First-principles data

- lutetium niobate (Cmmm): DFT (PBEsol) theoretical VBM–CBM gap 2.31 eV
- Ru4Pt intermetallic (I4/mmm): WC theoretical VBM–CBM gap 0.00 eV
- copper metasilicate (Ibam): PBE+D4+U theoretical VBM–CBM gap 2.55 eV [measured: CuSiO3 (dehydrated dioptase, R-3): band gap = 3.52 eV (powder, 300 K, UV-VIS reflectance)]
- K5CuSe3 (potassium copper selenide) (P-62m): DFT-LDA theoretical VBM–CBM gap 0.48 eV
- GaTaC2 (gallium tantalum carbide) (P6_3mc): GW (G0W0@PBE) theoretical VBM–CBM gap 0.93 eV
- Pd2CoNi intermetallic (P3m1), cell parameters taken from Fe2CoNi: BLYP theoretical VBM–CBM gap 0.00 eV
- NiAs-type PtSn (P63/mmc): revPBE+SOC theoretical VBM–CBM gap 0.00 eV [measured: band gap = 0 eV (B8_1, a metal, no gap)]
- 4H-silicon carbide, biaxially strained by +1.5% in the (0001) plane: HSE06@PBE theoretical VBM–CBM gap 3.13 eV [measured: unstrained SiC (4H, P63mc): band gap = 3.2 eV (scanning tunnelling spectroscopy)]